Calculated properties

Task: estimate the DFT (LDA) result for the (010) surface of SnGeO4 (Cmmm) (13.1 Å film).
Answer: calculated smallest direct gap 1.017 eV

Q: What does PBE0@PBE give for tetragonal LaSi2NbO8 (#119)?
A: The calculated smallest direct gap is 5.111 eV.

Task: estimate the DFT-PBEsol result for the (010) facet of sinoite (Si2N2O) (5.5 Å film).
Answer: calculated smallest direct gap 2.689 eV

Task: estimate the revPBE+D3(BJ) result for a sheet of GeAsSe (Pnna) (2 layers).
Answer: calculated smallest direct gap 1.758 eV

Task: estimate the HSE06@PBE result for monoclinic ZnSn2O3 (#11).
Answer: calculated smallest direct gap 1.361 eV

Task: estimate the DFT-HSE06 result for the (111) surface of Sr2FeH6 (Fm-3m) (12.9 Å film) (remark: doubtful).
Answer: calculated smallest direct gap 2.771 eV

Task: estimate the DFT (LDA) result for a nanosheet of monoclinic MoSeTe (#12) (2 layers).
Answer: calculated smallest direct gap 0.993 eV

Q: What does DFT-r2SCAN give for the (10-10) facet of wurtzite CdTe (#186) (16.2 Å film)?
A: The calculated smallest direct gap is 1.466 eV.
As measured, CdTe (P63mc) has a band gap of 1.47 eV (film, UV-Vis absorption).

Q: What does rev-vdW-DF2 give for a nanosheet of monoclinic GeBiSbTe4 (#11) (1 layer)?
A: The calculated smallest direct gap is 0.958 eV.
Measurements on bulk GeBiSbTe4 (trigonal, R-3m) find a band gap of 0.2 eV.

Q: What does PBEsol+D3 give for a nanosheet of paraguanajuatite (Bi2Se3) (2 layers)?
A: The calculated smallest direct gap is 0.516 eV.
When Bi2Se3 (tetradymite-type layered, R-3m) is measured, the optical gap is 0.58 eV (few layers, film, 4 layers, optical absorption).

Q: What does DFT-HSE06 give for the (0001) surface of trigonal Te (P3121) (11.9 Å film) (remark: doubtful)?
A: The calculated smallest direct gap is 0.931 eV.
As measured, bulk Te (P3221) has a band gap of 0.33 eV.

Q: What does PBEsol0 give for the (11-20) facet of hexagonal ordered Si0.5Ge0.5 (#187) (9.8 Å film, hydrogen-capped)?
A: The calculated smallest direct gap is 3.085 eV.

Q: What does DFT (LDA) give for the (001) surface of GeSiO4 (P21/c) (9.3 Å film)?
A: The calculated smallest direct gap is 2.556 eV.

Q: What does PW91 give for the (11-20) facet of trigonal ordered HgS0.5Se0.5 (#156) (4.3 Å film)?
A: The calculated smallest direct gap is 1.667 eV.

Q: What does DFT-PBE give for ferroelectric TaLiO3 (#161)?
A: The calculated smallest direct gap is 3.856 eV.
In experiments on TaLiO3 (R3c), the smallest direct gap is 4.9 eV (298 K).

Task: estimate the DFT-PBEsol result for the (100) surface of MgSiO3 (C2/m) (15.5 Å film).
Answer: calculated smallest direct gap 3.293 eV
Measurements on bulk MgSiO3 (enstatite, Pbca) find a band gap of 8.8 eV (300 K, normal-incidence specular reflectance).

Task: estimate the DFT-HSE06 result for the (001) facet of rock-salt PbSe (#225) (6.2 Å film).
Answer: calculated smallest direct gap 1.958 eV
Experiment gives bulk PbSe (rocksalt, Fm-3m) a smallest direct gap of 0.29 eV (300 K).

Task: estimate the PBE+D3(BJ) result for a sheet of BaSnF4 (P4/nmm) (2 layers).
Answer: calculated smallest direct gap 3.453 eV

Task: estimate the DFT-PBEsol result for a (11-20) film of Ga2AlP2Sb (about 8 Å thick (on the ordered crystal's own axes)).
Answer: calculated smallest direct gap 1.165 eV

Q: What does SCAN give for the (11-20) facet of trigonal PtK2Si2 (#164) (8.6 Å film) (remark: doubtful: the gap is so narrow that the bands may be crossed or inverted)?
A: The calculated smallest direct gap is 0.079 eV.

Task: estimate the DFT-PBEsol result for the (110) surface of zinc-blende BP (F-43m) (20.9 Å film).
Answer: calculated smallest direct gap 1.358 eV
In experiments on BP (F-43m), the smallest direct gap is 4.25 eV (film, photo- and electroreflectance).

Q: What does DFT-PBE give for matlockite-type BaHCl?
A: The calculated smallest direct gap is 3.237 eV.

Q: What does r²SCAN+rVV10 give for the (010) facet of arsenopyrite FeAsS (14.0 Å film) (remark: doubtful: the gap is so narrow that the bands may be crossed or inverted)?
A: The calculated smallest direct gap is 0.366 eV.
Measurements on bulk FeAsS (P21/c) find a band gap of 0.78 eV.

Q: What does HSEsol give for the (11-20) surface of CuPt-ordered InGaAs2 (R3m) (4.2 Å film)?
A: The calculated smallest direct gap is 2.341 eV.
Experimentally, bulk Ga0.5In0.5As (alloy, F-43m) has a band gap of 0.81 eV.

Task: estimate the HSE06@PBE result for rhombohedral ordered PbS0.5Se0.5 (#166).
Answer: calculated smallest direct gap 0.809 eV
Experiment gives PbS0.5Se0.5 (alloy, Fm-3m) a band gap of 0.33 eV (300 K).

Q: What does PBE0 give for YScInN3 (Imm2)?
A: The calculated smallest direct gap is 3.412 eV.

Q: What does HSE06@PBE give for the (11-20) facet of trigonal MoSnCdO6 (#149) (10.7 Å film)?
A: The calculated smallest direct gap is 3.775 eV.

Task: estimate the DFT (LDA) result for orthorhombic ordered W0.5Mo0.5O3 (#38) (remark: doubtful: the gap is so narrow that the bands may be crossed or inverted).
Answer: calculated smallest direct gap 0.894 eV

Task: estimate the HSE06@PBE result for a nanosheet of monoclinic MoW2S6 (#8) (2 layers).
Answer: calculated smallest direct gap 2.257 eV

Task: estimate the HSEsol result for the (001) surface of α-cristobalite SiO2 (P41212) (10.7 Å film).
Answer: calculated smallest direct gap 5.375 eV
As measured, bulk SiO2 (P42/mnm) has an optical gap of 8.75 eV (single crystal, 290 K, optical absorption threshold).

Q: What does DFT (LDA) give for the (110) surface of Li2VO2F (C2/m) (7.9 Å film)?
A: The calculated smallest direct gap is 0.451 eV.

Task: estimate the DFT (LDA) result for the (010) facet of orthorhombic TiGeO4 (#65) (9.6 Å film).
Answer: calculated smallest direct gap 0.625 eV